Within r2SCAN meta-GGA, Au3InPd2 (No. 70) is found to have a volume of 17.0 Å³ per atom.

Within r²SCAN+U, Cu2MnO4 (No. 70) is found to have a volume of 11.2 Å³ per atom.

Gd4N3O (No. 65) was studied in r2SCAN meta-GGA, where its volume equals 15.1 Å³ per atom.

Within r2SCAN meta-GGA, BiO2 (I4/m) is found to have a volume of 19.9 Å³ per atom. Experiment gives BiO2 (P21/m) a volume of 23.80 Å³/atom (298 K, diffraction).

F11Pa2Pb (No. 72) was studied in r2SCAN meta-GGA, where its volume equals 18.9 Å³ per atom.

Within r²SCAN+rVV10, K2S6TiU2 (No. 12) is found to have a volume of 26.4 Å³ per atom.

LiCaIrH6 (F-43m) was studied in r2SCAN meta-GGA, where its volume equals 9.5 Å³ per atom.

NiSr7 (No. 15) was studied in r2SCAN meta-GGA, where its volume equals 49.6 Å³ per atom.

Ag9La11Ni4 (No. 65) was studied in r2SCAN meta-GGA, where its volume equals 25.0 Å³ per atom.

Within r2SCAN meta-GGA, BaCd2Ti2O7 (Imm2) is found to have a volume of 14.3 Å³ per atom.

Within r²SCAN+rVV10, Sr3AgN (Pm-3m) is found to have a volume of 28.0 Å³ per atom.

Within r²SCAN+rVV10, Cs2CuMnSe4 (Fddd) is found to have a volume of 30.9 Å³ per atom.

YMgInSn (Pmmm) was studied in r2SCAN meta-GGA, where its volume equals 24.2 Å³ per atom.

NiPt2Y (No. 123) was studied in r2SCAN meta-GGA, where its volume equals 16.3 Å³ per atom.

LaP2Pd4 (No. 136) was studied in r2SCAN meta-GGA, where its volume equals 16.7 Å³ per atom.

LaMg2Ga2 (I4/mmm) was studied in r2SCAN meta-GGA, where its volume equals 22.9 Å³ per atom.

La5Ni2Sn (No. 140) was studied in r2SCAN meta-GGA, where its volume equals 28.4 Å³ per atom.

Within r²SCAN+rVV10, CsGaI3Li (No. 11) is found to have a volume of 41.1 Å³ per atom.

NiO6RuY2 (No. 14) was studied in r²SCAN+U, where its volume equals 11.3 Å³ per atom.

Fe2NiPt (No. 119) was studied in r2SCAN meta-GGA, where its volume equals 12.7 Å³ per atom.

Within r²SCAN+U, MoO12P3Ti (No. 161) is found to have a volume of 13.6 Å³ per atom.

Within r2SCAN meta-GGA, CoH6NaRb2 (No. 225) is found to have a volume of 13.4 Å³ per atom.

Ag5CoF8 (No. 82) was studied in r²SCAN+U, where its volume equals 13.1 Å³ per atom.

Ag2La2Zn3 (No. 12) was studied in r2SCAN meta-GGA, where its volume equals 21.9 Å³ per atom.